Simulation summary

When TiZn7 (R-3m, No. 166) is calculated with DFT-r2SCAN, the ħω_p (intraband, unscreened) is 4.15 eV, the smallest eigenvalue of the unscreened plasma frequency tensor is 3.41 eV, the lowest plasmon energy ħω_pl is 13.57 eV, the total solar absorptance of an opaque surface is 39 %, the VLT (10 nm film) is 13 % and the hyperbolic bandwidth is 0.00 eV.
When AgGa2Se4 (P-42m, No. 111) is calculated with r2SCAN+rVV10, the wavelength of the reflectance dip is 580 nm and the reflectance at the dip is 14 %.
We ran r2SCAN+rVV10 on Ba2AgAl (R3m, No. 160) and found that its plasma frequency ω_p is 2.37 eV, its root-mean-square Fermi velocity is 4.05 ×10⁵ m/s, its ρ_0λ product is 38.6 ×10⁻¹⁶ Ω m², its minimum unscreened plasma frequency is 2.20 eV, its maximum plasma frequency is 2.45 eV and its resistivity–mean free path product along the best axis is 37.2 ×10⁻¹⁶ Ω m².
When C22H38O6 (P1) is calculated with r2SCAN+rVV10, the closest H–O contact distance is 0.98 angstrom, the closest C–H contact distance is 1.08 angstrom and the closest C–O contact distance is 1.41 angstrom.
When WNiB (Pnma) is calculated with DFT-r2SCAN, the average W Bader charge is 0.98 e, the average Ni Bader charge is -0.18 e and the average B Bader charge is -0.80 e.
When CaAu2Zn5 (Immm) is calculated with DFT-r2SCAN, the reflectance at a wavelength of 450 nm is 73 %, the reflectance at a wavelength of 550 nm is 73 %, the reflectance at a wavelength of 633 nm is 73 % and the reflectance at a wavelength of 650 nm is 74 %.
When BiSc4N2S (P-6m2, No. 187) is calculated with DFT-r2SCAN, the hyperbolic bandwidth is 0.35 eV and the mean imaginary part of the interband dielectric function from 800 to 2500 nm is 31.
When Ta2Ni9Zn (P4/mmm, No. 123) is calculated with DFT-r2SCAN, the product of resistivity and electron mean free path along the least favourable axis is 75.9 ×10⁻¹⁶ Ω m².
When ZrVB3 (Cmcm, No. 63) is calculated with DFT-r2SCAN, the V_zz(Zr) is 3.00 ×10²¹ V/m², the EFG asymmetry parameter η at the Zr site is 0.93, the abs(C_Q) for Zr is 12.8 MHz, the position of the highest-frequency peak in the zirconium NQR spectrum is 3.41 MHz, the V_zz(V) is -4.89 ×10²¹ V/m² and the EFG asymmetry parameter η at the V site is 0.61.
We ran r2SCAN+U on La3Fe2Cr2CmO12 (Pmm2) and found that its E(VB) − E(VB−1) in the spin channel of the valence-band maximum is 0.01 eV.
We ran r2SCAN+rVV10 on C32H24N2O14Rh2 (P-1, No. 2) and found that its m_e* (DOS) is 14 mₑ, its N_C (300 K) is 1.3e+21 cm^-3, its E(next same-spin CB) − E(lowest CB) is 0.00 eV, its energy separation to the opposite-spin conduction band minimum is 1.04 eV, its hole mass is 2.4 mₑ and its m*_DOS,h is 7.1 mₑ.
We ran DFT-r2SCAN on Hf4CoGa (I422, No. 97) and found that its V/N is 18.7 Å³/atom.
When elemental gallium (P-1, No. 2) is calculated with DFT-r2SCAN, the theoretical band gap is 0.00 eV. Measurements on Ga (Cmce) find a band gap of 0 eV (a metal, no gap).
When Mg4CoSn (Immm, No. 71) is calculated with DFT-r2SCAN, the plasma frequency ω_p is 2.86 eV, the root-mean-square Fermi velocity is 5.88 ×10⁵ m/s, the ρ_0λ product is 38.2 ×10⁻¹⁶ Ω m², the minimum unscreened plasma frequency is 2.44 eV, the maximum plasma frequency is 3.09 eV and the resistivity–mean free path product along the best axis is 33.7 ×10⁻¹⁶ Ω m².
When Na2Ag2USe4 (C2/m, No. 12) is calculated with r2SCAN shifted to the HSE06 gap, the theoretical excess of the optical onset over the energy gap is 0.46 eV, the direct absorption edge (α = 10 μm⁻¹) is 2.90 eV, the direct absorption coefficient at 589 nm is 0.31 per μm and the ideal solar cell efficiency for a 0.5 μm thick absorber with direct absorption only is 14.5 %.
When ZrPd4Zn2Ga (P4/mmm) is calculated with DFT-r2SCAN, the abs. cross section per particle volume (small sphere in water, 400–700 nm) is 15 μm²/μm³ and the abs. cross section per particle volume (small sphere in water, 700–1350 nm) is 7.8 μm²/μm³.